{"compound": "Ru2PtAgAl", "space_group": "I4mm", "system": "+3% uniaxial strain along [110]", "method": "WC", "remark": "doubtful", "energy relative to the unstrained cell [meV/atom]": 6.239}
{"compound": "orthorhombic CuGe3Te4", "space_group": "Cmmm", "system": "under 6 GPa pressure", "method": "WC", "computed band gap [eV]": 0.00}
{"compound": "tetragonal LuVHg", "space_group": "I4mm", "method": "PBEsol", "remark": "not the ground state", "magnetic moment [μB/atom]": 1.12}
{"compound": "C40 VSi2", "space_group": "P6422", "method": "rSCAN", "volume [Å³/atom]": 12.6, "experiment": "volume 12.82 Å³/atom (diffraction)"}
{"compound": "delafossite YCuO2", "space_group": "R-3m", "system": "uniaxial [0001] strain of +1%", "method": "PBEsol", "static dielectric constant": 11.0}
{"compound": "TiSiO4", "space_group": "Cmmm", "system": "+3% uniaxial strain along [001]", "method": "revPBE", "energy relative to the unstrained cell [meV/atom]": 10.23, "uniaxial stress, positive in tension [GPa]": 11.31}
{"compound": "TiVO4", "space_group": "I-4m2", "system": "+1.2% biaxial strain in the (001) plane", "method": "PW91", "computed band gap [eV]": 0.00}
{"compound": "rhombohedral InBPSb", "space_group": "R3m", "method": "PBE", "density of states within about 0.2 eV of the Fermi level [states/eV per atom]": 0.331, "mean Fermi velocity [10⁵ m/s]": 8.435}
{"compound": "orthorhombic PtRu3Ge2Si2", "space_group": "Amm2", "method": "MACE-MPA-0 (machine-learned potential)", "lowest optical phonon at the zone centre (negative if imaginary) [cm⁻¹]": 64.14}
{"compound": "orthorhombic B4N3P", "space_group": "Amm2", "method": "GFN1-xTB (tight binding)", "lowest optical phonon at the zone centre (negative if imaginary) [cm⁻¹]": 278.4}
{"compound": "Ti2GeSi3", "space_group": "C2", "method": "SevenNet-0 (machine-learned potential)", "formation energy [eV/atom]": -0.55}
{"compound": "tetragonal BaAg2GeS4", "space_group": "I-42m", "system": "under biaxial strain of +3% in the (001) plane, other dimensions fixed", "method": "PET-OMat-S+D3(BJ) (machine-learned potential)", "energy relative to the unstrained cell [meV/atom]": 17.39, "mean in-plane stress, positive in tension [GPa]": 3.687}
{"compound": "trigonal Zr2TaN3", "space_group": "P-3m1", "method": "PET-OMat-S (machine-learned potential)", "remark": "without LO-TO splitting", "highest zone-center phonon [cm-1]": 516}
{"compound": "corundum divanadium trioxide", "space_group": "R-3c", "system": "uniaxial [0001] strain of +2.4%", "method": "HSE06", "computed band gap [eV]": 0.00, "experiment": "unstrained V2O3 (C2/c): band gap 0.6 eV (at an unstated temperature)"}
{"compound": "rhombohedral ordered AlP0.5As0.5", "space_group": "R-3m", "method": "PBEsol", "lattice constant a [Å]": 3.607, "lattice constant c [Å]": 18.13, "density [g/cm³]": 3.897, "mean distance to the nearest neighbour [Å]": 2.548}
{"compound": "orthorhombic AuHgPb8", "space_group": "C222", "system": "+3% biaxial strain parallel to (010)", "method": "LAK", "remark": "doubtful: it includes the strain energy of another functional's geometry", "energy relative to the unstrained cell [meV/atom]": -9.507}
{"compound": "Al3Mo2", "space_group": "Fmmm", "method": "PBE", "volume [Å³/atom]": 16.0}
{"compound": "wurtzite cadmium monosulfide", "space_group": "P63mc", "system": "+1.6% biaxial strain parallel to (0001)", "method": "LDA", "computed smallest direct gap [eV]": 1.006, "experiment": "unstrained CdS (P63mc): band gap 2.4 eV (295 K)"}
{"compound": "hexagonal ordered CdS0.5Se0.5", "space_group": "P-6m2", "system": "+1.2% biaxial strain parallel to (0001)", "method": "PBEsol", "remark": "doubtful: the gap is so narrow that the bands may be crossed or inverted", "computed smallest direct gap [eV]": 0.082}
{"compound": "cubic K2TeBrF6", "space_group": "Fm-3m", "system": "under 3 GPa pressure", "method": "PBEsol", "volume [Å³/atom]": 20.7}
{"compound": "GaAl3P2As2", "space_group": "Pm", "method": "HSE06@PBE", "computed band gap [eV]": 2.05}
{"compound": "IrCo3Si4", "space_group": "Pm", "method": "PBEsol", "mean distance from the Co site to its 10 nearest neighbours [Å]": 2.508}
{"compound": "monoclinic Pt2Ni2SiGe3", "space_group": "Pm", "system": "+1% biaxial strain parallel to (001)", "method": "PBEsol", "longest distance from Ni to its first shell of neighbours [Å]": 2.942, "strain normal to the (001) plane [%]": -1.173}
{"compound": "Sr2ScVO6", "space_group": "P21/c", "method": "PBE+U", "formation energy [eV/atom]": -3.23}
{"compound": "ScAlN2", "space_group": "C2/m", "system": "+1.6% biaxial strain in the (010) plane", "method": "PBEsol", "lowest optical phonon at the zone centre (negative if imaginary) [cm⁻¹]": 150.8, "mean electronic relative permittivity": 8.170}
{"compound": "monoclinic ZrTiNi2Si4", "space_group": "Pm", "system": "+1.5% biaxial strain parallel to (010)", "method": "PET-OMat-S (machine-learned potential)", "energy relative to the unstrained cell [meV/atom]": 4.017, "mean in-plane stress, positive in tension [GPa]": 3.021}
{"compound": "germanium(II) selenide (GeSe)", "system": "ultrathin sheet", "method": "LDA", "lowest optical phonon at the zone centre (negative if imaginary) [cm⁻¹]": 194.5}
{"compound": "cubic perovskite BiAlO3", "space_group": "Pm-3m", "method": "PBE+D3(BJ)", "volume [Å³/atom]": 10.7}
{"compound": "cubic Pt2SiO4", "space_group": "Fd-3m", "method": "PET-OMat-S (machine-learned potential)", "elastic constant C11 [GPa]": 102.1, "elastic constant C12 [GPa]": 201.4, "elastic constant C44 [GPa]": 2.78}
{"compound": "tetragonal lithium aluminide (LiAl)", "space_group": "P4/mmm", "method": "revPBE", "density of states within about 0.2 eV of the Fermi level [states/eV per atom]": 0.279, "mean Fermi velocity [10⁵ m/s]": 10.76}
{"compound": "trigonal Hf2Zr2S3Se5", "space_group": "P3m1", "system": "+2% biaxial strain parallel to (0001)", "method": "LDA", "volume [Å³/atom]": 23.5}
{"compound": "ScSbSeSTe", "system": "ultrathin sheet, in-plane strain: +2%, biaxial", "method": "PET-OMAD-S (machine-learned potential)", "energy relative to the unstrained cell [meV/atom]": 5.768, "mean in-plane stress, positive in tension [N/m]": 1.641}